Formula & Symmetry & Case & Theory & Remark & Result & measured \\
\hline
InGaPAs & I$\bar{4}$m2 & - & DFT-r2SCAN & - & computed bandgap 0.6 eV & - \\
Al$_2$Cu$_4$NiTi & Pmmm & -2% biaxial strain in the (010) plane & DFT-HSE06 & - & computed bandgap 0.0 eV & - \\
C6N6S3 & P21 & at 2 GPa & r2SCAN+D3(BJ) & - & volume per atom 14 A^3/atom & C6N6S3 (Pbca) at ambient pressure: volume 18.88 Å³/atom (diffraction) \\
C$_7$H$_3$IN$_4$ & P2$_1$ & - & PET-OMAD-S+D3(BJ) (machine-learned potential) & - & volume per atom 12 A^3/atom & volume 13.22 Å³/atom (100 K, diffraction) \\
AgCuBa$_4$Si$_6$ & Fmm2 & - & SevenNet-0 (machine-learned potential) & - & volume per atom 26 A^3/atom & - \\
SnBaS$_3$ & Pm$\bar{3}$m & at 12 GPa & DFT (LDA) & - & volume per atom 22 A^3/atom & - \\
GaIn$_6$As$_6$Sb & R3m & - & PET-OMat-S (machine-learned potential) & - & formation energy from the elements -0.2 eV atom⁻¹ & - \\
Sn$_9$Si$_2$C & P3m1 & -2.4% uniaxial strain along [1-100] & DFT-PBEsol & - & computed bandgap 0.0 eV & - \\
Ni$_4$FeMn$_3$ & P4/mmm & - & DFT-r2SCAN & - & net magnetic moment μ 2.2 Bohr magnetons per atom & - \\
Sn$_2$CaS$_3$ & P$\bar{3}$m1 & at 4.5 GPa & r2SCANh+SOC & - & photon energy at which the absorption coefficient reaches 10 μm⁻¹ 2.164 eV; reflectance (589 nm) 37.42 %; n(589 nm) 4.107; 589 nm extinction coefficient 0.410; n(193 nm) 1.350; 193 nm extinction coefficient 2.279 & - \\
Ni2Ge & P-62m & - & DFT-PBEsol & - & formation energy from the elements -0.4 eV atom⁻¹ & Ni2Ge (Pnma): formation enthalpy -110.1 kJ/mol \\
Sn$_3$AgAu$_3$ & Cm & +0.5% biaxial strain in the (100) plane & DFT-r2SCAN & - & mean density of states in a window of roughly ±0.2 eV centred on E$_F$ 0.348 states/eV per atom; strain-induced change in total energy 0.298 meV atom⁻¹; half-trace of the in-plane stress tensor (compression negative) 0.371 GPa & - \\
Sn$_6$AgPt & R$\bar{3}$ & - & PET-OMat-S (machine-learned potential) & - & C$_{44}$ 13.78 GPa; Voigt-Reuss-Hill Poisson ratio ν$_{VRH}$ 0.387; polycrystalline longitudinal elastic wave velocity v$_l$ 2.987 km s⁻¹; transverse sound velocity v$_t$ of the polycrystalline aggregate 1.282 km s⁻¹; Debye temperature from elastic wave velocities 146.1 K & - \\
barium platinate & P6_3/mmc, no. 194 & in the unit cell of BaNiO3 & DFT-HSE06 & - & average electron effective mass 0.91 mₑ & - \\
HfSiGe$_2$ & Amm2 & - & PET-OMat-S (machine-learned potential) & - & formation energy from the elements 0.3 eV atom⁻¹ & - \\
HfPo & P6$_3$/mmc & - & OFR2 & doubtful & Fermi-surface average of v$_F$ 3.959 10⁵ m/s & - \\
α-PdTi & - & -0.5% uniaxial strain along [001] & DFT-r2SCAN & - & volume per atom 15 A^3/atom & unstrained PdTi (Pm-3m): volume 16.08 Å³/atom (diffraction) \\
Co$_4$Sb$_4$SeS$_3$ & R3 & on the lattice of Ir4Sb4SeS3 & rMGGAC & - & computed lowest direct band-gap energy E$_{dir}$ 1.217 eV & - \\
Pd3TaTeSe7 & Pm & +2.4% uniaxial strain along [001] & mBEEF & - & mean density of states in a window of roughly ±0.4 eV centred on E$_F$ 0.360 states/eV per atom & - \\
ZnNaP & P$\bar{6}$m2 & - & DFT-r2SCAN & - & B$_0$ 46 GPa & - \\
Sn$_4$Pd$_2$Ag & R$\bar{3}$m & - & PBEsol+DMFT & - & largest screened d-shell local moment in the paramagnetic phase 0.014 Bohr magnetons; maximum instantaneous local moment of a d shell 0.708 Bohr magnetons; quasiparticle mass enhancement 1.006 & - \\
In$_4$C$_2$SSe & I$\bar{4}$ & - & DFT-PBEsol & - & B$_0$ 84 GPa & - \\
TeI & P$\bar{1}$ & - & r2SCAN+D3(BJ) & - & lattice constant a 4.205 Å; b-axis lattice constant 8.120 Å; c-axis lattice parameter 9.727 Å; mass per unit volume 5.397 g cm⁻³; mean nearest-neighbour distance 2.899 Å & TeI (β, C2/m): density 5.56 g/cm³ (single crystal) \\
Sr4CrFeO6 & C2/m & +1.6% uniaxial strain along [001] & DFT-HSE06 & - & computed bandgap 1.8 eV & - \\